{"compound": "Sr2Mn4PbGe3", "space_group": "Amm2", "method": "DFT (r2SCAN)", "remark": "doubtful: it relaxed to a cell whose proportions differ from the given one's by over 8%", "bulk modulus [GPa]": 53}
{"compound": "Ir5 Re1", "space_group": "#65", "method": "HSEsol", "remark": "without LO-TO splitting", "top zone-centre optical mode [cm^-1]": 223}
{"compound": "Nb1 Ta1 Ti1", "space_group": "#156", "method": "DFT (PBEsol)", "volume [Å^3/atom]": 17.2}
{"compound": "Ti3Si4C7", "space_group": "R3m", "system": "+2% biaxial strain in the (10-10) plane", "method": "DFT (PBEsol)", "min. optical phonon freq. at Γ (imag. as negative) [cm^-1]": 41.40}
{"compound": "Ti3Ni", "space_group": "P4/mmm", "method": "LDA+SOC", "density of states N(E) averaged over approximately E_F ± 0.2 eV [states/eV per atom]": 1.061, "average Fermi velocity [10⁵ m/s]": 2.413}
{"compound": "Si2 Sn1", "space_group": "#141", "system": "(110) plane strained biaxially by +0.8%", "method": "MGGAC", "calculated energy band gap [eV]": 0.68}
{"compound": "As2 Bi2 Hg1 In1", "space_group": "#6", "system": "in the unit cell of CdHgBi2As2", "method": "DFT (PBEsol)", "density of states N(E) averaged over approximately E_F ± 0.2 eV [states/eV per atom]": 0.440}
{"compound": "Fe1 Li1 O6 Sn1 Zr1", "space_group": "#146", "method": "DFT (PBEsol)", "remark": "not the ground state", "elastic modulus C44 [GPa]": 50.02, "maximum zone-centre vibrational frequency of the computational cell [cm^-1]": 634.2, "maximum local spin moment [μB]": 3.890, "formation energy referenced to the R3 phases of LiFeSn2O6 and LiFeZr2O6 [meV per atom]": 23.07, "Hill-averaged Poisson ratio": 0.315, "longitudinal wave speed c_L in a polycrystal [km/s]": 6.285}
{"compound": "Ag2 Au1 In1 Sn2", "space_group": "#115", "method": "BEEF-vdW", "volume [Å^3/atom]": 25.4}
{"compound": "Al1 Pt1 Ti1", "space_group": "#194", "method": "DFT (r2SCAN)", "min. optical phonon freq. at Γ (imag. as negative) [cm^-1]": 87.88}
{"compound": "InGa2AsSb2", "space_group": "P3m1", "system": "-4.5% biaxial strain in the (10-10) plane", "method": "vdW-DF-cx", "density of states N(E) averaged over approximately E_F ± 0.2 eV [states/eV per atom]": 0.078}
{"compound": "2H-SnS2", "system": "(10-10) plane strained biaxially by +1.6%", "method": "HSE06+D3", "remark": "without LO-TO splitting", "top zone-centre optical mode [cm^-1]": 351, "experimental value": "unstrained SnS2 (P-3m1): highest zone-centre phonon = 339 cm⁻¹ (single crystal, room-temperature far-infrared reflectivity)"}
{"compound": "Ag3 Zr1", "space_group": "#194", "method": "DFT (PBEsol)", "min. optical phonon freq. at Γ (imag. as negative) [cm^-1]": 32.50}
{"compound": "Al4 Ga1 In1 Pd4", "space_group": "#12", "system": "at 6 GPa", "method": "HISS", "density of states N(E) averaged over approximately E_F ± 0.2 eV [states/eV per atom]": 0.198}
{"compound": "As1 Ni5 Te2", "space_group": "#139", "method": "DFT (r2SCAN)", "density of states N(E) averaged over approximately E_F ± 0.2 eV [states/eV per atom]": 0.667}
{"compound": "TaWMoC3", "space_group": "R3", "method": "DFT (PBEsol)", "bulk modulus [GPa]": 361}
{"compound": "Cd1 Hg4 Se3 Te2", "space_group": "#44", "system": "(001) plane strained biaxially by +1.6%", "method": "SOGGA", "volume [Å^3/atom]": 30.9}
{"compound": "Al2 As1 Cu1 Se2", "space_group": "#119", "method": "DFT (LDA)", "volume [Å^3/atom]": 21.5}
{"compound": "Cu1 In1", "space_group": "#191", "method": "DFT (LDA)", "density of states N(E) averaged over approximately E_F ± 0.2 eV [states/eV per atom]": 0.340}
{"compound": "Ba1 Mg5 P4", "space_group": "#164", "system": "uniaxial strain ε = +2.25% along [1-100]", "method": "DD-r2SCANH", "calculated lowest direct band-gap energy E_dir [eV]": 2.467}
{"compound": "B4 Fe1 Mn1 Re2", "space_group": "#6", "method": "AM05", "total magnetic moment per atom [μ_B/atom]": 0.44}
{"compound": "Pt2 S2 Se4 Zr1", "space_group": "#156", "system": "+4.5% shear deformation between [11-20] and [1-100]", "method": "DFT (LDA)", "calculated energy band gap [eV]": 0.00}
{"compound": "Ba2 P1", "space_group": "#225", "method": "DFT (LDA)", "min. optical phonon freq. at Γ (imag. as negative) [cm^-1]": 76.62}
{"compound": "Ba2NiN2", "space_group": "Fmmm", "method": "DFT (r2SCAN)", "volume [Å^3/atom]": 21.5}
{"compound": "Cd6S5Se", "space_group": "R3m", "method": "Stillinger-Weber (force field)", "G_H [GPa]": 39.60, "isotropic Young's modulus in the Voigt–Reuss–Hill (VRH) scheme [GPa]": 97.31, "elastic modulus C11 [GPa]": 114.7, "elastic modulus C12 [GPa]": 34.43, "elastic modulus C13 [GPa]": 30.10, "elastic modulus C33 [GPa]": 119.1}
{"compound": "In2Al2PSb3", "space_group": "R3m", "method": "DFT (r2SCAN)", "a-axis lattice constant [Å]": 4.375, "lattice constant c [Å]": 43.14, "crystal density [g cm⁻³]": 4.735, "mean nearest-neighbour distance [Å]": 2.621}
{"compound": "Co2 Si1", "space_group": "#189", "method": "HISS", "volume [Å^3/atom]": 11.2, "experimental value": "Co2 Si1 (Pnma): volume = 10.89 Å³/atom (diffraction)"}
{"compound": "SrNiAuCd", "space_group": "R3m", "method": "hybrid DFT (HSE06)", "remark": "without LO-TO splitting", "top zone-centre optical mode [cm^-1]": 179}
{"compound": "S6 Ti1 V1 Zr1", "space_group": "#156", "system": "in the unit cell of ZrTiSnS6", "method": "DFT (PBEsol)", "density of states N(E) averaged over approximately E_F ± 0.2 eV [states/eV per atom]": 0.350, "DOS spin polarization near E_F [%]": 79.37, "maximum local spin moment [μB]": 1.468}
{"compound": "Mg2SnPbS2Se2", "space_group": "Cm", "method": "DFT (r2SCAN)", "calculated lowest direct band-gap energy E_dir [eV]": 1.720}
{"compound": "Cs1 H1 Se1", "space_group": "#40", "method": "DFT (r2SCAN)", "min. optical phonon freq. at Γ (imag. as negative) [cm^-1]": 33.96}
{"compound": "Cu1 Ni1 Sb2 Sr2", "space_group": "#187", "system": "(0001) plane strained biaxially by -1.2%", "method": "hybrid DFT (HSE06)", "density of states N(E) averaged over approximately E_F ± 0.2 eV [states/eV per atom]": 0.204, "total energy per atom referenced to zero strain [meV per atom]": 3.709, "mean in-plane stress (negative in compression) [GPa]": -1.973}